Computed values

K2Cu3CoF12 [P-1] | r2SCAN+U | mean atomic volume 13.7 Å3/atom
Sc2Ni3Al5 [Cmc2_1] | r2SCAN | mean atomic volume 15.1 Å3/atom
ScMg5 [Cmmm] | r2SCAN | mean atomic volume 22.8 Å3/atom
Ca3Pt5Ga6 [Pmmn] | r2SCAN | mean atomic volume 18.1 Å3/atom
HfTi2Ga2 [P4/mbm] | r2SCAN | mean atomic volume 17.2 Å3/atom
K3Ru2Br9 [P6_3/m] | r2SCAN+rVV10 | mean atomic volume 28.7 Å3/atom
CaAu2BiSb [P21/m] | r2SCAN+rVV10 | mean atomic volume 25.8 Å3/atom
Ni6ZnB2 [Immm] | r2SCAN | mean atomic volume 9.5 Å3/atom
Cs2KTl3F6 [C2/m] | r2SCAN | mean atomic volume 23.2 Å3/atom
MgZr6Bi2 [P-62m] | r2SCAN | mean atomic volume 23.5 Å3/atom
MgV5O12 [P1] | r2SCAN+U | mean atomic volume 10.6 Å3/atom
La4SiTe3 [P2/c] | r2SCAN+rVV10 | mean atomic volume 33.1 Å3/atom
VRu2Ir [Amm2] | r2SCAN | mean atomic volume 13.6 Å3/atom
KBaFe2Cl8 [P-1] | r2SCAN+U+rVV10 | mean atomic volume 28.6 Å3/atom
YNiCu2 [Cmcm] | r2SCAN | mean atomic volume 15.5 Å3/atom
Cu2AuSi [Pmmm] | r2SCAN | mean atomic volume 13.5 Å3/atom
NiPO4 [C2] | r2SCAN+U | mean atomic volume 12.4 Å3/atom
Ba3Ca2(PO4)3F [P6_3/m] | r2SCAN | mean atomic volume 14.9 Å3/atom
kremersite ((NH4)2FeCl5·H2O) | r2SCAN+U+rVV10 | mean atomic volume 11.9 Å3/atom [expt.: volume 12.57 Å³/atom (diffraction)]
Mg3Pd2Sn [P4/mmm] | r2SCAN | mean atomic volume 18.3 Å3/atom
MgVF5 [P2_1/c] | r2SCAN+U | mean atomic volume 12.1 Å3/atom
Ra2ZnReO6 [Fm-3m] | r2SCAN | mean atomic volume 13.9 Å3/atom
La2Ce3AcN6 [C2/m] | r2SCAN | mean atomic volume 17.7 Å3/atom
Ra2FeSbO6 [Fm-3m] | r2SCAN+U | mean atomic volume 13.9 Å3/atom